* Zr2Pt2BeSi (space group No. 26): r²SCAN calculated bandgap energy 0.00 eV
* Li8V9O12(AsO4)7 (space group No. 1): r2SCAN+U mass density 3.84 g/cm^3, energy relative to competing phases 13 meV/atom
* ZnMn2FeO4 (space group No. 65): r2SCAN+U mass density 5.81 g/cm^3, energy relative to competing phases 53 meV/atom
* rock-salt MnN (space group No. 225): PBE largest atom-resolved magnetic moment 2.83 Bohr magnetons, μ_0M_s 0.00 T, magnitude of the spin polarisation P at the Fermi energy 0.0 %, energy by which FM order is favored over the best competing order -80 meV per magnetic atom [expt.: MnN (theta-MnN, tetragonally distorted NaCl type, I4/mmm): ordered moment 3.3 μB (for Mn, 300 K, neutron powder diffraction)]
* KTiSe2 (space group No. 166): PBEsol V/N 23.0 Å³ per atom
* NaPbLaO4 (space group Pmc21): r²SCAN ΔH_f -2.14 eV/atom
* SrEuPI (space group C2/m): r²SCAN ΔH_f -1.66 eV/atom
* MnFe2B3 (space group P21/c): r²SCAN V/N 8.2 Å³ per atom
* vacancy-ordered double perovskite Cs2SnI6: HSE06 calculated E_g (direct) 0.96 eV
* MoZn7 (space group No. 225), no spin: r²SCAN mass density 8.05 g/cm^3, cohesive energy E_c 2.01 eV/atom, Fermi-level density of states 0.27 per eV per atom
* LaFeH6 (space group No. 166): the learned potential PET-OMATPES, at its own relaxed structure and not DFT's MLIP-optimized volume 9.22 Å³ per atom, energy of formation from structural optimisation using only a machine-learning force field -0.256 eV/atom, ML-potential energy above competing phases at the potential's own optimised structure 114 meV/atom
* Cu2ZnCl4 (space group I-4): r²SCAN mass density 3.70 g/cm^3, energy relative to competing phases 27 meV/atom, cohesive energy E_c 2.98 eV/atom
* YCuS2 (space group No. 14): r2SCAN+D4 V/N 18.4 Å³ per atom [expt.: YCuS2 (Pnma): volume 21.06 Å³/atom (diffraction)]
* UO2 (space group Cmce): r²SCAN mass density 10.98 g/cm^3, energy relative to competing phases -147 meV/atom, cohesive energy E_c 7.41 eV/atom [expt.: UO2 (Fm-3m): cohesive energy 7.1657 eV per atom (0 K); UO2 (uraninite, Fm-3m): density 10.9 g/cm³]
* Sr2Sc6O3 (space group No. 139): r²SCAN V/N 19.9 Å³ per atom
* BaLu2F8 (space group No. 12): HSE06 calculated bandgap energy 9.45 eV
* KCr3O8 (space group No. 12): r²SCAN largest atom-resolved magnetic moment 2.22 Bohr magnetons, μ_0M_s 0.00 T, energy by which FM order is favored over the best competing order -12 meV per magnetic atom
* Tl4Ca3Mn2S7 (space group No. 156): r²SCAN magnetic moment 0.00 μB/atom
* Rb3As7 (space group No. 148): r2SCAN+rVV10 magnetic moment 0.00 μB/atom
* V4S3Cl2 (space group No. 160): r²SCAN V/N 18.0 Å³ per atom
* Zr3Ga2 (space group No. 127): PBE magnetic moment 0.00 μB/atom
* LaY4N5 (space group C2/m): r²SCAN mass density 6.07 g/cm^3, cohesive energy E_c 6.28 eV/atom
* NbIBr3 (space group Immm): r2SCAN+rVV10 V/N 31.3 Å³ per atom
* U2Pt2Sn (space group No. 127): r²SCAN largest atom-resolved magnetic moment 2.18 Bohr magnetons, μ_0M_s 0.00 T, magnitude of the spin polarisation P at the Fermi energy 0.0 %, energy by which FM order is favored over the best competing order -23 meV per magnetic atom
* AuTe2Br (space group No. 63): HSE06 calculated bandgap energy 0.55 eV
* SrCdHf2O6 (space group No. 44): r2SCAN+rVV10 mass density 8.33 g/cm^3, energy relative to competing phases 38 meV/atom, cohesive energy E_c 6.62 eV/atom
* LiCu3SiS4 (space group No. 215): r²SCAN mass density 4.04 g/cm^3, energy relative to competing phases 99 meV/atom, cohesive energy E_c 3.90 eV/atom
* Cs2O (space group No. 166): vdW-DF3-opt2 V/N 32.6 Å³ per atom
* Li5SbTe (space group P4/mmm): PBE ΔH_f -0.79 eV/atom
* VNi2Sb3 (space group No. 63): r2SCAN+rVV10 energy relative to competing phases 35 meV/atom
* KLi2Rh (space group Fm-3m): r2SCANh magnetic moment 0.00 μB/atom
* Ba3CdTa2O9 (space group No. 164): HSE06 ΔH_f -2.87 eV/atom